When CaIn2P2 (R-3m) is calculated with DFT-HSE06, the calculated least direct gap is 1.17 eV.
When Cs$_4$Si$_5$P$_4$S$_6$ (I$\bar{4}$) is calculated with DFT-HSE06, the calculated least direct gap is 2.46 eV.
We ran r2SCAN+U+rVV10 on CrC$_2$O$_4$·2H$_2$O (I222) and found that its calculated least direct gap is 0.64 eV.
We ran DFT-HSE06 on SnCaSr$_2$S$_4$ (Pmn2$_1$) and found that its calculated least direct gap is 1.39 eV.
We ran r2SCAN+rVV10 on Tl$_8$Rb$_6$O$_6$Te (R$\bar{3}$) and found that its calculated least direct gap is 1.91 eV.
We ran DFT-r2SCAN on FeAgCl$_3$ (Cmcm) and found that its calculated least direct gap is 0.96 eV.
When Co$_2$BeO$_4$ (Fd$\bar{3}$m) is calculated with r2SCAN+U, the calculated least direct gap is 2.73 eV.
When W$_2$YRbO$_8$ (C2/c) is calculated with DFT-HSE06, the calculated least direct gap is 5.23 eV, the density is 6.91 g/cm³ and the energy above competing phases is -4 meV/atom.
When VTlCl$_3$ (Pnma) is calculated with r2SCAN+U+rVV10, the calculated least direct gap is 2.86 eV.
When FeHPO$_3$ (Pnma) is calculated with DFT-HSE06, the calculated least direct gap is 4.31 eV and the density is 3.77 g/cm³.
When K$_2$BH$_5$ (R3m) is calculated with DFT-PBE, the calculated least direct gap is 3.85 eV.
When MnAgCl$_4$ (R$\bar{3}$) is calculated with r2SCAN+U, the calculated least direct gap is 0.16 eV.
We ran r2SCAN+U+rVV10 on MoAgCs$_2$Cl$_6$ (R3) and found that its calculated least direct gap is 2.70 eV.
When TaCrCo$_2$O$_6$ (R3) is calculated with r2SCAN+U, the calculated least direct gap is 2.51 eV.
We ran DFT-HSE06 on NaSe (Amm2) and found that its calculated least direct gap is 1.69 eV.
We ran DFT-HSE06 on xenotime-type LuPO$_4$ and found that its calculated least direct gap is 8.10 eV. In the lab, it shows an optical gap of 8.6 eV (host exciton creation energy).